DFT results

PdSbSr [P-6m2, hexagonal] (+1% strain applied along the [1-100] axis) was studied in LAK, where its V/N equals 28.4 Å^3/atom. Within r2SCAN-L, AsAu$_2$BBa [I4mm, tetragonal] is found to have a V/N of 24.0 Å^3/atom. potassium tungstate [Fd-3m, cubic] was studied in r²SCAN, where its V/N equals 17.6 Å^3/atom. As measured, K2WO4 (C2/m) has a volume of 18.36 Å³/atom (diffraction). Mg$_2$SeTe [P3m1, trigonal] was studied in HSE, where its V/N equals 29.8 Å^3/atom. ORb$_2$Se$_2$Zn$_2$ [C2/m, monoclinic] was studied in r2SCAN+D3(BJ), where its V/N equals 23.4 Å^3/atom. AgLa$_5$ [P4/mmm, tetragonal] (+2% biaxial strain parallel to (110)) was studied in HSE12s, where its V/N equals 36.6 Å^3/atom. Within GGA-PBEsol, AlAsIn$_2$P$_2$ [I-4m2, tetragonal] (at 3 GPa) is found to have a V/N of 23.5 Å^3/atom. Within HSE, CaCl2-type platinum dioxide (-1.5% strain applied along the [001] axis) is found to have a V/N of 10.5 Å^3/atom. Within HSE06+D3(BJ), HfS$_6$Ti$_2$ [P-31m, trigonal] (-1% biaxial strain parallel to (0001)) is found to have a V/N of 18.7 Å^3/atom. Within EAM (force field), Ti3Co2Cu [P4/mmm] (+3% biaxial strain in the (001) plane) is found to have a V/N of 14.5 Å^3/atom. Within MACE-MPA-0 (machine-learned potential), BiS$_2$Sc [C2/c, monoclinic] (-2.4% strain applied along the [010] axis) is found to have a V/N of 24.9 Å^3/atom. Cs$_2$SnTe$_4$Zn$_2$ [C2/m, monoclinic] was studied in r²SCAN, where its V/N equals 36.4 Å^3/atom. Within HSE, C$_2$Mo$_2$Nb [R-3m, rhombohedral] is found to have a V/N of 11.8 Å^3/atom. potassium hexafluorotitanate [Fm-3m, cubic] was studied in PET-MAD-S 1.6 (machine-learned potential), where its V/N equals 15.4 Å^3/atom. In the lab, K2TiF6 (P-3m1) shows a volume of 14.63 Å³/atom (diffraction). Within r²SCAN, As$_3$GaIn$_3$Sb [R3m, rhombohedral] is found to have a V/N of 28.6 Å^3/atom. Within GGA-PBEsol, C$_2$GeTi$_4$Zn [P-6m2, hexagonal] is found to have a V/N of 13.2 Å^3/atom.